Computed values

formula	space group	system	theory	calculated E_gap [eV]	experimental value
orthorhombic O2Ti	Pnma	-	HSE06	4.70	O2Ti (phase not stated): band gap = 3.03 eV (300 K)
tetragonal B2C2Gd	P4/mbm	-	PBE	0.00	-
orthorhombic O8TaTi3	Cmmm	-	PBE	0.00	-
MgZnO2	P4/mmm	-0.75% biaxial strain in the (001) plane	GW (G₀W₀@PBE)	3.47	MgZnO2 (alloy, P63mc): band gap = 4.5 eV (film)
orthorhombic ordered Sn0.5Si0.5O2	Pnc2	shear strain of +2.25% between the [001] and [010] directions	PBE	2.07	-
rhombohedral perovskite Cl3CsGe	-	[1-100] axis strained uniaxially by -0.75%	LDA	1.93	-
beta-tin-type InSb	I-4m2	-1% biaxial strain in the (001) plane	r2SCAN	0.00	unstrained InSb (zincblende, F-43m): band gap = 0.17 eV (300 K)
AlGaB4N6	Pm	-3% biaxial strain in the (001) plane, other dimensions held	HSE06@PBE	3.74	-
tetragonal ordered Zr0.5Ti0.5O2	I-4m2	-	r2SCAN	2.62	Zr0.5Ti0.5O2 (alloy, Pbcn): band gap = 3.65 eV (diffuse reflectance at room temperature)
bixbyite In2O3	Ia-3	-	LDA	0.92	band gap = 2.9 eV (bixbyite, direct)
rhombohedral As3CaLi3Mn	R-3	-	HSE06	0.24	-
trigonal HgPb3S4	P3m1	-	HSE06@PBE	1.43	-
B20 RhSi	-	-	PBE	0.00	-
La6ZnInC2	P4/mmm	-	LDA	0.00	-
Sn5C3Ge2	P3m1	-	PBE	0.00	-
wurtzite AsGa	-	(10-10) biaxial strain, ε_∥ = +2%, ε_⊥ = 0	HSE06@PBE	0.81	unstrained AsGa (phase not stated): band gap = 1.42 eV (298 K, direct, intrinsic)